DFT results

Within GGA-PBEsol, AgSbS (C2/m) (remark: without LO-TO splitting) is found to have an ω_max(Γ) of 258 cm^-1. Within r²SCAN+rVV10, GaIn5As2P2Sb2 (C2, #5) (remark: doubtful: the gap is so narrow that the bands may be inverted) is found to have a conduction-band effective mass of 0.02 m_0. Al2Ag2SSe3 (C2, #5) was studied in PET-OMAD-S (machine-learned potential), where its bulk modulus equals 51 GPa. ScSrBaAsO6 (F-43m, #216) was studied in GGA-PBEsol, where its lowest zone-center optical phonon frequency (negative if imaginary) equals 103.3 cm^-1, its average high-frequency dielectric constant equals 4.635, its static refractive index n(0) averaged over directions equals 2.153 and its extraordinary minus ordinary refractive index equals 0.000. ZrCuSiAs-type ZnLaAsO was studied in r²SCAN (remark: without LO-TO splitting), where its ω_max(Γ) equals 428 cm^-1. MnP-type tungsten phosphide was studied in PET-OMAD-S (machine-learned potential) (remark: without LO-TO splitting), where its ω_max(Γ) equals 424 cm^-1. Within HSE12s, Ga2Sc (P6/mmm, #191) is found to have an atomic volume of 17.7 Å³ per atom. As measured, Ga2Sc (Imma) has a volume of 18.06 Å³/atom (diffraction). Within GGA-PBEsol, Co4LuY3C4 (I-42m, #121) is found to have an atomic volume of 14.4 Å³ per atom. Within GGA-PBEsol, anti-CdI2-type tantalum hemicarbide (biaxially strained by -0.8% in the (11-20) plane) (remark: without LO-TO splitting) is found to have an ω_max(Γ) of 685 cm^-1. Within MACE-MPA-0 (machine-learned potential), CrSn4 (Im-3m) is found to have an atomic volume of 25.1 Å³ per atom. Within N12, IrAlLi2O4 (P2/m, #10) is found to have a computed Eg (direct) of 1.873 eV. InPd2Zr (Fm-3m, #225) was studied in WC, where its D(E) averaged from about 0.2 eV below to about 0.2 eV above EF equals 0.675 states/eV per atom and its average Fermi velocity equals 4.122 10⁵ m/s. Cd3ZnBa (I4mm, #107) (at the lattice parameters of BaZnIn3) was studied in HSE06, where its D(E) averaged from about 0.2 eV below to about 0.2 eV above EF equals 0.631 states/eV per atom. Within PET-OMat-S (machine-learned potential), Cu4IrTa (F-43m, #216) is found to have a lowest zone-center optical phonon frequency (negative if imaginary) of 100.8 cm^-1. Within r²SCAN, Ir5Ru (Cmmm, #65) (biaxially strained by +1% in the (001) plane) (remark: without LO-TO splitting) is found to have an ω_max(Γ) of 213 cm^-1. Within optB88-vdW, AuSb (I4/mmm, #139) is found to have an atomic volume of 24.0 Å³ per atom. TaHf3N3 (R3m, #160) was studied in OFR2, where its computed band-gap energy equals 0.00 eV. WTa (Cmme, #67) was studied in HSE06, where its atomic volume equals 16.8 Å³ per atom. Within r²SCAN+D3(BJ)-ATM, Rb2Cs2OI2 (I4/mmm, #139) is found to have an atomic volume of 42.5 Å³ per atom. NbLiNa2S4 (P-42m, #111) was studied in r²SCAN, where its atomic volume equals 36.1 Å³ per atom. Within HSE06, CuAlF5 (Immm) is found to have a computed band-gap energy of 4.29 eV. Ga3CuP2Se2 (P-4m2, #115) was studied in HSE06 (remark: doubtful: it includes the strain energy of another functional's geometry), where its formation enthalpy equals -0.56 eV atom⁻¹. AuCa2N (R-3m, #166) (at the lattice parameters of Ba2AuN) was studied in SCAN, where its computed band-gap energy equals 0.73 eV. Within PET-OMat-S (machine-learned potential), MgPd5Se (P4/mmm) is found to have an atomic volume of 16.4 Å³ per atom. AgNi3Co2 (P4/mmm, #123) was studied in rVV10, where its D(E) averaged from about 0.2 eV below to about 0.2 eV above EF equals 1.083 states/eV per atom, its spin polarization P close to the Fermi level equals -72.29 % and its highest spin moment of any atom equals 1.705 μB. ordered PbSe0.8Te0.2 (R3m, #160) was studied in r²SCAN-L, where its computed Eg (direct) equals 1.704 eV. AlWO4 (C2/m, #12) ([100]–[010] shear strain: +1.5%) was studied in r²SCAN, where its computed Eg (direct) equals 1.449 eV. Within GGA-PBEsol, MgAs2 (I4122) (remark: doubtful) is found to have a static εr of 16.2. Within GFN1-xTB (tight binding), Ti3VC4 (Cmmm, #65) is found to have a lowest zone-center optical phonon frequency (negative if imaginary) of 193.4 cm^-1. Within GGA-PBEsol, TaSiGe (P3212) is found to have a lowest zone-center optical phonon frequency (negative if imaginary) of 90.91 cm^-1. SiN2 (Pa-3) (+2.4% biaxial strain in the (001) plane) was studied in LDA, where its static εr equals 11.7. ScLiK2I2Br4 (I4/m, #87) was studied in GGA-PBEsol, where its atomic volume equals 30.8 Å³ per atom.